Simulation summary

1. ordered Cd₀.₅Zn₀.₅Te in R3m, No. 160: PBEsol G_Hill 17.88 GPa, Young's modulus (Voigt–Reuss–Hill average) 47.32 GPa, elastic modulus C11 70.86 GPa, elastic modulus C12 31.52 GPa, elastic modulus C13 29.28 GPa
2. layered LiCoO₂ in R3̄m, No. 166, at p = 10 GPa: PBEsol G_Hill 111.0 GPa, Young's modulus (Voigt–Reuss–Hill average) 281.9 GPa, elastic modulus C11 427.6 GPa, elastic modulus C12 147.1 GPa, elastic modulus C13 116.3 GPa, elastic modulus C33 274.6 GPa [experiment: LiCoO2 (R-3m) at ambient pressure: shear modulus 80 GPa (pulse-echo ultrasound), Young's modulus 191 GPa (nanoindentation)]